DFT results

Calculations on a Ge-on-As substitution (Ge_As) in Ag3AsSe4 (#215) (1 in 4) with r2SCAN yield a substitutional energy of -0.83 eV. With r2SCAN, we obtain for a neutral O interstitial in BeH2 (I-42d) (48-atom cell) a maximum atomic displacement in the host lattice of 1.078 Å. Calculations on a film with its surfaces parallel to the (100) planes of ZnHfMg (about 8 Å thick) with PBEsol yield a vacuum work function of 3.59 eV. With HSE06, we obtain for CuSrSeF (#129) a calculated smallest direct gap of 2.436 eV. As measured, CuSrSeF (P4/nmm) has a band gap of 2.8 eV (film, UV-vis-NIR optical transmission). With BEEF-vdW, we obtain for the Pt2CoW(100) surface (#139) (3.8 Å film) a vacuum work function of 5.30 eV. With B1WC, we obtain for F substituting for C in AgBC4N4 (P-43m) (1 in 12) (remark: doubtful) a calculated maximum gap around the Fermi energy of 1.946 eV. With PBEsol, we obtain for a neutral In monovacancy (V_In) in AlIn2Sc3N6 (#164) (36-atom cell) a calculated maximum gap around the Fermi energy of 1.601 eV and a calculated HOMO-LUMO energy gap ΔEHL of 0.000 eV. Calculations on CaNaP (#216) with PET-OMat-S (machine-learned potential) yield a volume of 26.0 Å3/atom. With r2SCAN, we obtain for the PdPtTe2Se2(010) surface (#14) (6.5 Å film) a mean nearest-neighbour (NN) spacing of 2.568 Å, a film thickness measured between the outermost atomic centers of 5.407 Å and a min. internuclear distance of 2.502 Å. Calculations on a two-dimensional crystal of MgCaP2Se6 with LDA yield an ionization energy of 6.36 eV. Calculations on a Ga-on-Si substitution (Ga_Si) (site 1 of 2) in keatite (SiO2) (1 in 12) with HSE06 (remark: doubtful: it includes the strain energy of another functional's geometry) yield a substitutional energy of 6.67 eV. Calculations on Hg7Se2Te5 (#8) with PBEsol yield a compression modulus of 44 GPa. With PBEsol, we obtain for a neutral Sb monovacancy (V_Sb) (site 1 of 2) in ScSb (#194) (32-atom cell, Sb-rich) a ΔEf of 3.25 eV. With r2SCAN, we obtain for a (100) film of PdAg4Sn (about 9 Å thick (on the ordered crystal's own axes), with Ni for the outermost Ag) a DOS within ~0.2 eV of EF of 0.567 states/eV per atom. Calculations on neutral antisite Au on the Sb sublattice (Au_Sb) in Au4SrSb (#216) (24-atom cell) with HSE06 yield a DOS within ~0.4 eV of EF of 0.169 states/eV per atom. Calculations on the ordered Mg2.5Zn0.5Ag2(110) surface (#123) (9.4 Å film) with r2SCAN yield a DOS within ~0.2 eV of EF of 0.332 states/eV per atom. With r2SCAN, we obtain for neutral antisite Y on the La sublattice (Y_La) in YLaO3 (#187) (45-atom cell) an average outward displacement of the defect's nearest neighbors of -0.100 Å and a maximum atomic displacement in the host lattice of 0.100 Å. With r2SCAN, we obtain for a neutral Zr vacancy (11-fold site) in Zr6Al2P (P-62m) (27-atom cell) a DOS within ~0.4 eV of EF of 0.849 states/eV per atom. Calculations on a Mo-on-Sc substitution (Mo_Sc) in delafossite CuScO2 (#166) (1 in 7) with PBEsol yield a substitutional energy of 5.75 eV. With vdW-DF-C09, we obtain for VMoTa2S8 (#25) (remark: doubtful: it includes the strain energy of another functional's geometry) a formation energy per atom of -1.33 eV/atom. With PBEsol, we obtain for the Ga6CuPd5(010) surface (#65) (6.5 Å film) (remark: doubtful) a DOS within ~0.2 eV of EF of 0.427 states/eV per atom. Calculations on a neutral Sr monovacancy (V_Sr) in SnHfSr2O6 (#14) (40-atom cell) with optPBE-vdW yield a cell spin magnetic moment of 1.979 Bohr magnetons and a maximum site-projected spin moment of 0.133 Bohr magnetons. With PET-OMat-S (machine-learned potential), we obtain for Ag9Au2Pt16 (#12) (far pair) a pairwise interaction energy ΔE_int (positive = repulsive) of -0.018 eV. Calculations on Hg2CdZnS3Se (#6) with SevenNet-l3i5 (machine-learned potential) yield a compression modulus of 52 GPa.